DFT results

Compound & Space group & System & Functional & Remark & Result & measured \\
\hline
In3NP2 & P3m1 & - & DFT (LDA) & - & lowest optical phonon frequency at Γ (imaginary shown as negative) 44.76 1/cm & - \\
Sr2TiIrO6 & P4/mbm & - & DFT-PBE & - & calculated density 6.877 g/cm³; average distance from each atom to its closest neighbor 2.095 Å; cell length a 5.573 Å; unit-cell parameter c 7.949 Å & - \\
Sc4O4TeSe & Cmmm & - & SevenNet-l3i5 (machine-learned potential) & without LO-TO splitting & highest Γ-point phonon frequency 589 1/cm & - \\
ordered AlTe0.5Se0.25S0.25 & P3m1 & -1.5% (0001) biaxial strain & PBE+D3(BJ) & - & cell length a 3.798 Å; unit-cell parameter c 16.66 Å; calculated density 3.784 g/cm³; average distance from each atom to its closest neighbor 2.506 Å; min. Se–1NN distance 2.473 Å; longest Se bond length in the first coordination shell 2.473 Å & - \\
TaSiC2 & R3m & - & LAK & - & density of states N(E) averaged over approximately EF ± 0.2 eV 0.350 states/eV per atom; average electron speed at the Fermi level 3.776 10⁵ m/s & - \\
ordered In0.125Al0.875N & P3m1 & lattice fixed to that of GaAl7N8 & DFT-PBE & - & me* 0.55 mₑ & - \\
SnCSi2O8 & C2 & -0.75% (001) biaxial strain & PBEsol0 & - & calculated bandgap energy 5.43 eV & - \\
In2GaBi3S9 & - & sheet & DFT-PBE & - & calculated Eg^dir 1.504 eV & - \\
TlInS2-III & P63/mmc & +2% biaxial strain in the (11-20) plane & DFT-PBEsol & - & volume 23.8 Å³ per atom & unstrained TlInS2 (P63/mmc): volume 23.43 Å³/atom (diffraction) \\
Zr2Si3C3Sn2 & P3m1 & P = 2 GPa & DFT-PBE & - & calculated bandgap energy 0.00 eV & - \\
AlN & F-43m & - & DFT-PBEsol & - & calculated Eg^dir 4.075 eV & AlN (F-43m): smallest direct gap 5.93 eV (film, spectroscopic ellipsometry) \\
stannite-type Cu2ZnSnS4 & - & - & DFT-r2SCAN & - & volume 19.8 Å³ per atom & Cu2ZnSnS4 (I-4): volume 20.02 Å³/atom (293 K, diffraction) \\
In2AlSb3 & I-4m2 & - & PET-MAD-S 1.6 (machine-learned potential) & - & compression modulus 45 GPa & - \\
ordered In0.5Ga0.5AlO3 & Cm & - & DFT (LDA) & - & me* 0.30 mₑ & - \\
BiCr2SbO6 & R3 & - & PBE+U & - & volume 12.6 Å³ per atom & - \\
Zr2TiVSi4 & Pmm2 & P = 9 GPa & DFT-r2SCAN & - & volume 15.3 Å³ per atom & - \\
Ni4SiHf3 & Pm & - & PET-OMat-S (machine-learned potential) & without LO-TO splitting & highest Γ-point phonon frequency 312 1/cm & - \\
SrZn2 & P6/mmm & P = 3 GPa & DFT-PBEsol & - & average electron speed at the Fermi level 5.514 10⁵ m/s & - \\
SnSiO4 & C2 & at 12 GPa & DFT-PBE & - & cell length a 5.044 Å; b-axis length 9.131 Å; unit-cell parameter c 6.553 Å; calculated density 4.686 g/cm³; average distance from each atom to its closest neighbor 1.698 Å; ⟨dNN⟩ (Sn site, 4-fold coordination) 1.980 Å & - \\
Mg2HfSnO6 & I4/m & - & DFT-PBEsol & - & volume 12.0 Å³ per atom & - \\
ZrSSe & - & 2D slab, both in-plane lattice constants changed by +0.8% & WC & doubtful & electron affinity 5.15 eV & - \\
ordered SnSSe0.5Te0.5 & P3m1 & - & revPBE+D3(BJ) & - & density of states N(E) averaged over approximately EF ± 0.4 eV 0.260 states/eV per atom & - \\
TiCrC2 & R-3m & - & DFT-PBE & - & density of states N(E) averaged over approximately EF ± 0.2 eV 0.477 states/eV per atom; average electron speed at the Fermi level 2.893 10⁵ m/s & - \\
MgAl2O4 & Fd-3m & lattice fixed to that of MgRh2O4 & DFT-PBEsol & - & average distance from each atom to its closest neighbor 2.018 Å; ⟨dNN⟩ (Al site, 6-fold coordination) 2.009 Å & - \\
calcite-type FeBO3 & R-3c & -0.8% [0001] uniaxial strain & DFT-r2SCAN & not the ground state & maximum local spin moment 4.211 μB; energy difference ΔE with respect to the unstrained lattice 0.434 meV atom⁻¹; uniaxial tensile stress (negative in compression) -1.576 GPa & unstrained FeBO3 (R-3c): ordered moment 4.7 μB (for Fe, 77 K) \\
MoSeTe & - & sheet & DFT-PBEsol & - & mean 2D Young's modulus 111.6 N/m & - \\
CaZn2Ga2 & P4/nmm & - & rSCAN & doubtful: it includes the strain energy of another functional's geometry & ΔHf -0.38 eV/atom & - \\
ordered W0.5Mo0.5S0.75Se1.25 & P3m1 & P = 8 GPa & HSE06@PBE & - & calculated bandgap energy 0.68 eV & - \\
rhombohedral Sb & - & - & SevenNet-l3i5 (machine-learned potential) & - & lowest optical phonon frequency at Γ (imaginary shown as negative) 94.81 1/cm & - \\
LiNb2AgO6 & R32 & - & PET-OMat-S (machine-learned potential) & - & volume 11.9 Å³ per atom & - \\
TaCrC2 & P4/mmm & - & PET-OMat-S (machine-learned potential) & - & G_VRH 156.7 GPa; Young's modulus (Voigt–Reuss–Hill average) 387.4 GPa; C11 444.5 GPa; C12 190.0 GPa; C13 96.68 GPa; C33 544.2 GPa & - \\
Pb2GaSbO6 & P4/mmm & +2.25% uniaxial strain along [110], other dimensions held & DFT-PBEsol & - & average distance from each atom to its closest neighbor 2.123 Å; min. Ga–1NN distance 2.000 Å; longest Ga bond length in the first coordination shell 2.035 Å & - \\